HSEsol gives LaCuTi$_2$O$_6$ (P4/mmm, #123) a computed smallest direct gap of 3.271 eV. GW (G₀W₀@PBE) gives ordered LiTa$_{0.5}$Nb$_{0.5}$O$_3$ (R3, #146) a computed smallest direct gap of 5.062 eV. HSE06@PBE predicts that PbSiN$_2$ (P3m1, #156) (+1% biaxial strain parallel to (0001)) has a computed smallest direct gap of 1.972 eV. GW (G₀W₀@PBE) gives ordered GaP$_{0.6}$As$_{0.4}$ (R3m, #160) a computed smallest direct gap of 1.684 eV. Measurements on GaP0.6As0.4 (alloy, F-43m) find a smallest direct gap of 2.16 eV (polycrystal, 1e+17 carriers per cm³, 300 K, electroreflectance). HSE06@PBE gives MgI$_2$ (P6$_3$mc, #186) a computed smallest direct gap of 4.763 eV. HSE06 gives ordered Sn$_{0.25}$Ge$_{0.125}$Si$_{0.625}$ (P$\bar{4}$2m, #111) a computed smallest direct gap of 0.891 eV. r2SCAN+rVV10 gives orthorhombic SiSe2 (Ibam) (+1.5% biaxial strain in the (001) plane) a computed smallest direct gap of 2.261 eV. LDA predicts that InBr (Cmcm, #63) has a computed smallest direct gap of 0.960 eV. When it is measured, the smallest direct gap is 2.33 eV (2 K, polarised reflection). PBE0 gives HfSi2O6 (C222) (-0.8% biaxial strain in the (100) plane) a computed smallest direct gap of 7.579 eV. HSE06@PBE gives ordered MoS$_{1.5}$Se$_{0.5}$ (P3m1, #156) (-1% uniaxial deformation along [1$\bar{1}$00]) a computed smallest direct gap of 2.002 eV. HSE06 gives SbFeO3 (R3c) a computed smallest direct gap of 3.114 eV and a largest spin moment on one atom of 4.117 μB. GW (G₀W₀@PBE) gives InGaS2 (P-6m2) a computed smallest direct gap of 1.875 eV.